Q: What does HSE06@PBE give for a Si atom occupying a Ge lattice site (Si$_\text{Ge}$) in lithium metagermanate in Cmc2$_1$ (on 1 of 6 sublattice sites)?
A: The calculated widest gap near the Fermi level is 5.782 eV and the calculated gap between filled and empty levels is 5.782 eV.
Measurements on undoped Li2GeO3 (Cmc21) find an optical gap of 6.0 eV.

Q: What does PET-OMat-S (machine-learned potential) give for CrMnSe$_2$ in P-3m1 (remark: not the ground state)?
A: The elastic constant C44 is 30.66 GPa, the Poisson's ratio (Hill average) is 0.206, the longitudinal speed of sound in a polycrystal is 3.555 km/s, the transverse speed of sound in a polycrystal is 2.163 km/s and the elastic Debye temperature is 267.3 K.